Formula, Symmetry, Functional, Average volume per atom [Å³/atom], experimental value
TaZrB₂N, "R3m, #160", r2SCAN, 10.3, -
Pb₄Pt, "P4/mcc, #124", r2SCAN+rVV10, 27.6, Pb4Pt (P4/nbm): volume 26.55 Å³/atom (diffraction)
Y4AsS3, I4/mmm, r2SCAN, 22.0, -
Al3BC, P63/mmc, r2SCAN, 12.3, -
CdZnO₄H₄, "P3̄m1, #164", r2SCAN+rVV10, 8.8, -
Ga₂BeSr₂Si, "P6̄m2, #187", r2SCAN, 23.7, -
UPb₂O₅, "C2/c, #15", r2SCAN, 16.7, -
Tl₂V₄O₁₃Te, "P1, #1", r2SCAN, 16.5, -
Be₂LiCsCl₆, "P1, #1", r2SCAN+rVV10, 23.2, -
PaNi5H, F-43m, r2SCAN, 11.7, -
Ti6AgCd, Pm-3, r2SCAN, 17.2, -
BiTeCl (bismuth tellurochloride), "Pnma, #62", r2SCAN+rVV10, 30.3, -
CrP (chromium phosphide), "Pnma, #62", r2SCAN, 13.9, volume 12.47 Å³/atom (diffraction)
LaYCCl2, P3m1, HSE06+D3, 22.9, -
NaBaPtH5, Imm2, PBEsol, 14.3, -
Bi₂Sr₂ICl, "P4/nmm, #129", rev-vdW-DF2, 32.8, -
RbK2Li(SO4)2, P-3m1, r2SCAN, 14.1, -
DySCl, "Pmmn, #59", r2SCAN+D4, 26.7, -
perovskite thallium manganese fluoride, -, r2SCAN, 15.1, -
NaK₂BP₂, "P4/mbm, #127", r2SCAN+rVV10, 27.2, NaK2BP2 (C2/m): volume 27.16 Å³/atom (diffraction)
Mo₆NaS₈, "R3̄, #148", PBEsol, 17.9, -
Hg₂Pd₃O₂, "R3̄m, #166", r2SCAN, 17.8, -
KF₇, "I4̄3m, #217", r2SCAN, 15.5, -
Pb2SeI2, P-3m1, r2SCAN+rVV10, 36.6, -
BiOF (bismuth oxyfluoride), "P2₁3, #198", r2SCAN, 16.7, BiOF (P4/nmm): volume 14.57 Å³/atom (diffraction)
AgHgSBr, Pmma, r2SCAN+D4, 26.5, volume 26.49 Å³/atom (diffraction)
Sn₂Rb₂O₃, "R3̄m, #166", r2SCAN+rVV10, 22.7, volume 23.07 Å³/atom (diffraction)
RbMgPO₄ (rubidium magnesium phosphate), "Pna2₁, #33", r2SCAN+rVV10, 15.5, -
GaCuZr, "P6̄m2, #187", r2SCAN, 16.4, -
ZrPbTe, "P4/nmm, #129", rev-vdW-DF2, 25.7, -
TaO₄Cl, "P2₁, #4", PBEsol, 14.6, -
double perovskite InAgCs₂F₆, -, r2SCAN+rVV10, 18.1, -